Calculated properties

1. GaCsGeSeS3 (P1, #1): PET-OMat-S+D3(BJ) (machine-learned potential) volume 29 Å³/atom
2. Sn2Ge3Se2Te3 (R3m, #160): PET-OMat-S (machine-learned potential) volume 28 Å³/atom
3. CuAg2Nb (P4/mmm, #123): HISS volume 17 Å³/atom
4. AlAu2Mg (P63/mmc, #194): PET-OMat-S (machine-learned potential) volume 18 Å³/atom
5. ordered Sr0.25Ca0.75O (Pm-3m, #221): OFR2 volume 15 Å³/atom
6. AlZnMgCa (F-43m, #216), at 4.5 GPa: GGA-PBEsol volume 19 Å³/atom
7. Ag2IrHf (P4/mmm, #123): r²SCAN volume 17 Å³/atom
8. Al2GaInP2Sb2 (P2, #3): revTPSS volume 26 Å³/atom
9. Rb2Te5 (C2/m, #12): PET-OMAD-S (machine-learned potential) volume 37 Å³/atom
10. C40 WSi2: r2SCAN+rVV10+SOC volume 13 Å³/atom [measured: WSi2 (I4/mmm): volume = 13.48 Å³/atom (diffraction)]
11. MoNbGe2 (Imm2, #44): HSE06 volume 17 Å³/atom
12. PdRb2H2 (I4/mmm, #139): GGA-PBEsol volume 23 Å³/atom
13. AlRu (P4/mmm, #123): PET-OMat-S (machine-learned potential) volume 14 Å³/atom [measured: AlRu (Pm-3m): volume = 13.39 Å³/atom (diffraction)]
14. Sn2Se2S (Pm, #6): optPBE-vdW volume 27 Å³/atom
15. Al2Mn2SiGe (Imma, #74): SevenNet-l3i5 (machine-learned potential) volume 14 Å³/atom
16. Hg2Be2STe3 (Pmm2, #25): vdW-DF2 volume 29 Å³/atom